First-principles data

PBE predicts that Fe3CoB2 in Fmm2 has a maximum atomic magnetic moment μ_max of 1.93 μB, a spontaneous magnetization of 1.40 T, a magnitude of the spin polarization at the Fermi level of 17 % and an E(lowest non-FM order) − E(FM) of 86 meV per magnetic atom. r2SCAN gives FeVSbO₆ in P4₂nm, no. 102 a computed E_gap of 1.00 eV. r2SCAN predicts that BaZrN2 in P4/nmm has a computed minimum direct energy gap of 1.46 eV. When it is measured, the smallest direct gap is 1.99 eV (298 K, diffuse reflectance). r2SCAN gives Ag2MnGaTe4 in Pmn21 a ΔE_f of -0.30 eV atom⁻¹. r2SCAN gives MgO in Fm-3m a ΔE_f of -2.97 eV atom⁻¹. When it is measured, the formation enthalpy is -601.6 kJ/mol. r²SCAN+U gives KCrHfO₄ (potassium chromium hafnium oxide) in Pm, no. 6 a magnetization M of 0.00 μ_B/atom. r²SCAN+rVV10 gives K2NiCl6 in P-3m1 a cell volume per atom of 24.1 Å³ per atom. r²SCAN+U gives MnMo₂O₄ (manganese molybdenum oxide) in Fd3̄m, no. 227 a magnetization M of 0.00 μ_B/atom.